First-principles data

With HSE06, we obtain for YMn2SnSi (Cmcm, #63) a DOS near EF (about ±0.4 eV) of 0.268 states/eV per atom, a spin polarization near the Fermi level of -30.56 %, a maximum phonon frequency at Γ (simulation cell) of 363.8 cm-1 and a largest atomic spin magnetic moment of 4.157 Bohr magnetons.
With HSE06+D3(BJ), we obtain for MgZnHgCl6 (Cm) a formation energy of -1.39 eV atom⁻¹.
With LDA, we obtain for Cs2Zn3Zr2S8 (P-1, #2) (remark: doubtful: it includes the strain energy of another functional's geometry) a formation energy of -1.29 eV atom⁻¹.
Calculations on Pt4SiP (R-3m, #166) (keeping the Rh4SiP lattice) with r²SCAN+SOC yield a DOS near EF (about ±0.2 eV) of 0.631 states/eV per atom.
With PET-OMat-S (machine-learned potential), we obtain for In2Al3P4Sb (R3m) a wavenumber of the lowest-lying optical phonon at the Brillouin zone centre (negative if imaginary) of 39.93 cm-1.
Calculations on titanite-type CaGe2O5 (C2/c, #15) with r2SCAN yield a wavenumber of the lowest-lying optical phonon at the Brillouin zone centre (negative if imaginary) of 82.07 cm-1.
With r2SCAN, we obtain for MgCd2Sn (P4/mmm, #123) a formation energy of -0.01 eV atom⁻¹.
Calculations on Ag2ZnIn (Cmmm, #65) with MACE-MPA-0 (machine-learned potential) yield a formation energy of 0.01 eV atom⁻¹.
Calculations on TiMoS3Se (P3m1, #156) (ε = +2.25% along [11-20], all other strain components zero) with HSE06+D3(BJ) yield a DOS near EF (about ±0.2 eV) of 0.180 states/eV per atom, a strain energy Es of 5.517 meV atom⁻¹ and a uniaxial stress (+ tensile, − compressive) of 4.288 GPa.
Calculations on ordered Sc0.4Al0.6N (Imm2, #44) with r2SCAN (remark: doubtful) yield an electron effective mass m* of 0.84 m_e.
With rVV10, we obtain for SrH2SeS (P3m1, #156) a maximum phonon frequency at Γ (simulation cell) of 2558 cm-1 and a ΔH_mix relative to SrH2S2 (P-3m1) and SrH2Se2 (P-3m1) of 1.241 meV atom⁻¹.
Calculations on Ti5Ru (P4/mmm) with HSE06 yield a DOS near EF (about ±0.2 eV) of 0.890 states/eV per atom.
Calculations on ordered Ga0.4Al0.6P0.6As0.4 (Imm2, #44) (at a pressure of 3 GPa) with PET-OMat-S (machine-learned potential) yield a V/N of 21.1 Å³ per atom.
With HSE06, we obtain for CaLaPt2Zn2 (P-3m1, #164) a V/N of 21.7 Å³ per atom.
With PBEsol, we obtain for ordered PbSnSe0.5S0.5Te (Pm, #6) (remark: doubtful: differences from other cells or methods may come from unequal k-meshes, smearings or other settings) a maximum phonon frequency at Γ (simulation cell) of 158.2 cm-1.
Calculations on MgTiAu2Si2 (P-6m2, #187) with PBEsol+SOC yield a magnetic moment of 0.03 μB/atom.
With LDA, we obtain for As (R-3m, #166) a V/N of 23.4 Å³ per atom. As measured, As (Cmce) has a volume of 22.13 Å³/atom (diffraction).
Calculations on Hf3PbO8 (P-43m) with r²SCAN+SOC yield a calculated energy gap of 2.95 eV.
Calculations on Zr3CuPd2Al3 (P-62m) with PBEsol (remark: without LO-TO splitting) yield a highest-frequency Γ mode without LO–TO splitting of 292 cm-1.
Calculations on Ca2AgPt3 (R-3m, #166) with PET-OMat-S (machine-learned potential) yield an elastic stiffness coefficient c44 of 34.43 GPa, a ν (Hill average) of 0.319, a polycrystalline longitudinal elastic wave velocity vl of 3.912 km s⁻¹, a vt (polycrystal) of 2.017 km s⁻¹ and a θD from elastic constants of 248.8 K.
Calculations on CdCN2 (R-3m, #166) (+0.75% strain applied along the [11-20] axis) with BLYP yield a strain energy Es of 0.157 meV atom⁻¹ and a uniaxial stress (+ tensile, − compressive) of 0.469 GPa.
Calculations on La2CuAl7 (P4mm, #99) with r2SCAN yield a calculated energy gap of 0.00 eV.
Calculations on LaMo2Si2N (I4/mmm, #139) with r2SCAN yield a DOS near EF (about ±0.2 eV) of 0.319 states/eV per atom, a ħω_p (directional average) of 2.649 eV, an in-plane Drude plasma frequency of 3.067 eV, a Drude plasma energy ħω_p along the c axis of 1.496 eV, an orientation-averaged ρλ product of 29.27 10⁻¹⁶ Ω m² and a basal-plane ρλ of 21.56 10⁻¹⁶ Ω m².
With PBEsol, we obtain for Lu2Si2O7 (C2/m) a θD from elastic constants of 464.8 K.
Calculations on B2 PdAl with PBEsol yield a V/N of 14.1 Å³ per atom.
Calculations on CaLaIrCu (P3m1, #156) with PBEsol yield a DOS near EF (about ±0.2 eV) of 0.535 states/eV per atom, a mean Fermi velocity ⟨vF⟩ of 4.516 10⁵ m/s, an isotropic shear modulus μ (Hill approximation) of 26.12 GPa, an E_VRH of 69.89 GPa, an elastic stiffness coefficient c11 of 101.8 GPa and an elastic stiffness coefficient c12 of 54.98 GPa.
With r2SCAN, we obtain for Zr3CoNi2Ga3 (P-62m, #189) a formation energy of -0.62 eV atom⁻¹.
Calculations on Ti2Sn (I4/mmm) (+3.6% shear strain between [001] and [100]) with PET-OMAD-S (machine-learned potential) (remark: without LO-TO splitting) yield a highest-frequency Γ mode without LO–TO splitting of 270 cm-1.
With HISS+SOC, we obtain for Cu2InAuSn2 (P-4m2, #115) a V/N of 20.0 Å³ per atom.
Calculations on Tl2ZrCl4IBr (Cm) (+3% biaxial strain in the (001) plane) with r2SCAN yield a unit-cell edge length a of 13.56 Å, a b-axis length of 7.398 Å, a c-axis lattice parameter of 7.249 Å, a calculated density of 4.721 g cm⁻³, a mean NN distance of 2.735 Å and a shortest Cl–X distance (X in the first shell) of 2.468 Å.
With rev-vdW-DF2, we obtain for TaWSe3Te (P3m1, #156) (+3% (0001) biaxial strain) a wavenumber of the lowest-lying optical phonon at the Brillouin zone centre (negative if imaginary) of 16.06 cm-1.
With LDA, we obtain for AuIrS2 (R-3m, #166) an electron effective mass m* of 0.37 m_e.